Q: What does r²SCAN give for RbNbSe3 (space group Cmc21) ((001) in-plane biaxial strain of +2%)?
A: The maximum first-shell bond length around selenium is 2.910 Å and the out-of-plane strain normal to (001) is -0.260 %.

Task: estimate the r²SCAN result for YScIn2N4 (space group Pmm2) (uniaxial ε_[001] = -3%, ε⊥ = 0).
Answer: theoretical band gap 2.06 eV

Q: What does r²SCAN give for Na2LiAc3Sb3H3 (space group R32)?
A: The longitudinal wave velocity of the polycrystalline aggregate is 3.748 km s⁻¹, the speed of sound (shear waves, polycrystal) is 2.185 km s⁻¹ and the Debye temperature ΘD from the average sound velocity is 254.2 K.

Task: estimate the r²SCAN result for Y4HfZrN6 (space group C2/m).
Answer: min. optical phonon freq. at Γ (imag. as negative) 122.1 cm-1

Task: estimate the TASK result for In3GaTe2SeS (space group Cm).
Answer: theoretical direct band gap 1.496 eV

Q: What does r²SCAN give for Ba2Sb (space group Fm-3m) (in the Ba2As lattice)?
A: The electronic density of states near the Fermi level (within about 0.2 eV) is 0.642 states/eV per atom, the average Fermi velocity is 3.813 10⁵ m/s, the polarization-averaged intraband plasma energy is 2.587 eV and the ρ0λ averaged over transport directions is 32.02 10⁻¹⁶ Ω m².

Task: estimate the PBEsol result for ordered Hf0.75Ti0.25C (space group Pmmm).
Answer: volume 11.7 Å3/atom

Task: estimate the r²SCAN result for Fe4Ir (space group I4/m) (uniaxially strained by +1% along [110]).
Answer: electronic density of states near the Fermi level (within about 0.2 eV) 0.488 states/eV per atom, spin polarization near the Fermi level -17.17 %, largest atomic spin magnetic moment 2.947 μB, total energy per atom referenced to zero strain 0.663 meV per atom and applied uniaxial stress (σ > 0 for tension) 1.677 GPa

Q: What does HSE06 give for GeSnO4 (space group Pmmm)?
A: The theoretical direct band gap is 2.743 eV.

Task: estimate the r2SCAN+D3(BJ)-ATM result for BaSrLa2Au8 (space group Immm).
Answer: electronic density of states near the Fermi level (within about 0.4 eV) 0.546 states/eV per atom

Q: What does PET-OMAD-S (machine-learned potential) give for Cd3Hg2ZnS6 (space group P3m1)?
A: The elastic stiffness c44 is 14.26 GPa, the Poisson's ratio νH in the Hill approximation is 0.376, the longitudinal wave velocity of the polycrystalline aggregate is 3.784 km s⁻¹, the speed of sound (shear waves, polycrystal) is 1.686 km s⁻¹ and the Debye temperature ΘD from the average sound velocity is 196.3 K.

Task: estimate the PET-OMat-S (machine-learned potential) result for TaPd2P2 (space group P-3m1).
Answer: bulk modulus 167 GPa

Q: What does PET-OMat-S (machine-learned potential) give for SrCa3N4H2 (space group P1)?
A: The speed of sound (shear waves, polycrystal) is 3.161 km s⁻¹ and the Debye temperature ΘD from the average sound velocity is 417.4 K.

Q: What does r2SCANh give for RbK2Nb3O9 (space group P3m1) (remark: doubtful: it includes the strain energy of another functional's geometry)?
A: The energy relative to the composition-weighted average of KNbO3 and RbNbO3 in their R3m forms is 2.446 meV per atom.

Task: estimate the r²SCAN result for ZnCd3SSe2Te (space group Cm) (uniaxially strained by +1% along [010]) (remark: without LO-TO splitting).
Answer: highest Γ-point phonon frequency 265 cm-1

Task: estimate the PET-MAD-S 1.6 (machine-learned potential) result for Cs4SiGeS6 (space group Cm).
Answer: speed of sound (shear waves, polycrystal) 1.545 km s⁻¹ and Debye temperature ΘD from the average sound velocity 158.1 K

Task: estimate the PBEsol result for Zn2AsBr (space group I-42d).
Answer: elastic stiffness c33 66.18 GPa, elastic stiffness c44 21.51 GPa, Poisson's ratio νH in the Hill approximation 0.328, longitudinal wave velocity of the polycrystalline aggregate 3.656 km s⁻¹, speed of sound (shear waves, polycrystal) 1.848 km s⁻¹ and Debye temperature ΘD from the average sound velocity 212.7 K

Task: estimate the rVV10 result for W2V2SSe7 (space group P3m1).
Answer: volume 20.8 Å3/atom

Q: What does PET-OMat-S (machine-learned potential) give for Ti4NiAg (space group P4/mmm) (remark: without LO-TO splitting)?
A: The highest Γ-point phonon frequency is 307 cm-1.

Task: estimate the PBEsol result for InAl3N3P (space group Pm).
Answer: volume 13.7 Å3/atom

Task: estimate the r²SCAN result for SrPdGa (space group P-6m2).
Answer: electronic density of states near the Fermi level (within about 0.2 eV) 0.635 states/eV per atom, polarization-averaged intraband plasma energy 5.624 eV, ħω_p,ab 6.213 eV, Drude ħω_p (c-axis component) 4.204 eV, ρ0λ averaged over transport directions 11.62 10⁻¹⁶ Ω m² and ρλ perpendicular to the c-axis 9.989 10⁻¹⁶ Ω m²

Experimentally, Na2ZrO3 (C2/c) has a formation enthalpy of -1686 kJ/mol (powder, 298.15 K, hydrofluoric-acid solution calorimetry).
Task: estimate the r²SCAN result for Na2ZrO3 (space group Cmmm).
Answer: formation enthalpy -2.78 eV/atom

Q: What does r²SCAN give for Ti3Ru4Ir (space group R-3m)?
A: The formation enthalpy is -0.52 eV/atom.

Q: What does AM05 give for MgTl2SiTe4 (space group I-42m) (-3% uniaxial strain along [100])?
A: The volume is 30.6 Å3/atom.